ScHCl (No. 166), W-for-Sc substitution ($\mathrm{W_{Sc}}$), substitution level 1/8
functional: r2SCAN+D3(BJ)
a-axis length: 3.393 angstrom
c: 26.67 angstrom
avg. dopant–NN distance (4 neighbors): 1.919 angstrom
volumetric strain based on volume per atom: -2.955 %

Zn$_{5}$Ag$_{2}$Ir (No. 12)
functional: r2SCAN
a-axis length: 5.631 angstrom
unit cell dimension b: 5.631 angstrom
c: 7.870 angstrom

Fe2Co2Pd3Ni (P2/m)
functional: PBEsol
a-axis length: 4.516 angstrom
unit cell dimension b: 2.605 angstrom
c: 8.576 angstrom

In$_{4}$Ag (No. 139)
functional: r2SCAN
a-axis length: 3.302 angstrom
c: 21.91 angstrom

W$_{4}$Ta$_{3}$N$_{7}$ (No. 187), C-for-N substitution ($\mathrm{C_{N}}$) (site 4 of 4), dopant: C, 14.3%
functional: r2SCAN
a-axis length: 2.905 angstrom
c: 20.07 angstrom
avg. dopant–NN distance (6 neighbors): 2.200 angstrom
volumetric strain based on volume per atom: 0.480 %

NbBr$_{2}$I$_{2}$ (No. 71), Se-for-I substitution ($\mathrm{Se_{I}}$) (site 1 of 2), substitution level 1/16
functional: HSE06+D3
a-axis length: 7.590 angstrom
unit cell dimension b: 8.667 angstrom
c: 10.21 angstrom
avg. dopant–NN distance (2 neighbors): 2.462 angstrom
volumetric strain based on volume per atom: -0.365 %

GaIn$_{4}$ScN$_{6}$ (No. 143)
functional: r2SCAN
a-axis length: 6.033 angstrom
c: 5.563 angstrom

NiRhP (No. 189)
functional: r2SCAN
a-axis length: 5.922 angstrom
c: 3.506 angstrom
ρ: 9.010 g/cm^3
mean nearest-neighbour distance: 2.264 angstrom
shortest interatomic contact: 2.228 angstrom

SnAg$_{5}$ (No. 65)
functional: r2SCAN
a-axis length: 4.265 angstrom
unit cell dimension b: 12.19 angstrom
c: 4.227 angstrom
ρ: 9.947 g/cm^3
mean nearest-neighbour distance: 2.908 angstrom
shortest interatomic contact: 2.884 angstrom

alpha-Ti$_{2}$O$_{3}$, Ge-for-Ti substitution ($\mathrm{Ge_{Ti}}$), substitution level 1/16
functional: r2SCAN
a-axis length: 5.120 angstrom
c: 13.80 angstrom
avg. dopant–NN distance (6 neighbors): 2.197 angstrom
volumetric strain based on volume per atom: 1.257 %

scheelite-type ScLiF$_{4}$
functional: HSE06
a-axis length: 4.986 angstrom
c: 10.09 angstrom
ρ: 3.386 g/cm^3
mean nearest-neighbour distance: 1.907 angstrom
shortest interatomic contact: 1.872 angstrom
observed: a = 4.981, c = 10.075 Å (powder X-ray diffraction)

GaLiK$_{2}$As$_{2}$ (No. 64)
functional: HSE06
a-axis length: 12.46 angstrom
unit cell dimension b: 15.41 angstrom
c: 6.232 angstrom
ρ: 3.382 g/cm^3
mean nearest-neighbour distance: 2.828 angstrom
shortest interatomic contact: 2.537 angstrom
observed: a = 12.445, b = 15.243, c = 6.232 Å (diffraction, on the paper's own axes)

TaZrLaN$_{3}$ (No. 11), C-for-N substitution ($\mathrm{C_{N}}$) (4-fold site), substitution level 1/12
functional: r2SCAN
a-axis length: 5.819 angstrom
unit cell dimension b: 3.337 angstrom
c: 8.560 angstrom
avg. dopant–NN distance (4 neighbors): 2.267 angstrom
volumetric strain based on volume per atom: 0.894 %

3R-InCuO$_{2}$, Hf-for-In substitution ($\mathrm{Hf_{In}}$), substitution level 1/7
functional: r2SCAN
a-axis length: 3.325 angstrom
c: 17.43 angstrom
avg. dopant–NN distance (6 neighbors): 2.099 angstrom
volumetric strain based on volume per atom: 1.095 %

W$_{5}$NbTa$_{2}$ (No. 25)
functional: r2SCAN
a-axis length: 5.130 angstrom
unit cell dimension b: 5.143 angstrom
c: 5.116 angstrom

SrBaGeSe$_{4}$ (No. 11)
functional: HSE06
a-axis length: 7.120 angstrom
unit cell dimension b: 7.094 angstrom
c: 8.847 angstrom

ordered AlAs$_{0.125}$Sb$_{0.875}$ (No. 156), Ge-for-Al substitution ($\mathrm{Ge_{Al}}$) (site 6 of 8), substitution level 1/32
functional: r2SCAN
a-axis length: 4.322 angstrom
c: 28.37 angstrom
avg. dopant–NN distance (4 neighbors): 2.661 angstrom
volumetric strain based on volume per atom: 0.209 %

BiSn$_{2}$LiSe$_{4}$ (No. 10), Hf-for-Bi substitution ($\mathrm{Hf_{Bi}}$), substitution level 1/4
functional: r2SCAN
a-axis length: 7.192 angstrom
unit cell dimension b: 4.217 angstrom
c: 7.261 angstrom
avg. dopant–NN distance (6 neighbors): 2.712 angstrom
volumetric strain based on volume per atom: 0.452 %

ordered Hf$_{0.5}$Ti$_{1.5}$CN (No. 47)
functional: r2SCAN
a-axis length: 3.099 angstrom
unit cell dimension b: 4.342 angstrom
c: 6.213 angstrom

Hf3Pd3Zn2 (P63/mcm), Ni substituting for Zn, 1 in 8
functional: r2SCAN
a-axis length: 7.838 angstrom
c: 5.167 angstrom
avg. dopant–NN distance (8 neighbors): 2.668 angstrom
volumetric strain based on volume per atom: -0.439 %

Ta2RhNi8 (P-1)
functional: r2SCAN
a-axis length: 3.627 angstrom
unit cell dimension b: 5.672 angstrom
c: 6.828 angstrom
ρ: 11.82 g/cm^3
mean nearest-neighbour distance: 2.493 angstrom
mean separation ⟨d⟩ between rhodium and its 12 closest neighbors: 2.598 angstrom

B2 FeCo (No. 221), Ag-for-Fe substitution ($\mathrm{Ag_{Fe}}$), substitution level 1/16
functional: r2SCAN
a-axis length: 2.848 angstrom
avg. dopant–NN distance (8 neighbors): 2.560 angstrom
volumetric strain based on volume per atom: 1.008 %

Nb5Si3 (P63/mcm), K substituting for Nb (8-fold site), 1 in 20
functional: r2SCAN
a-axis length: 7.593 angstrom
c: 5.300 angstrom
avg. dopant–NN distance (8 neighbors): 2.770 angstrom
volumetric strain based on volume per atom: 1.906 %

L12 InAg$_{3}$, Ta-for-Ag substitution ($\mathrm{Ta_{Ag}}$), substitution level 1/24
functional: r2SCAN
a-axis length: 4.187 angstrom
avg. dopant–NN distance (12 neighbors): 2.961 angstrom
volumetric strain based on volume per atom: 0.144 %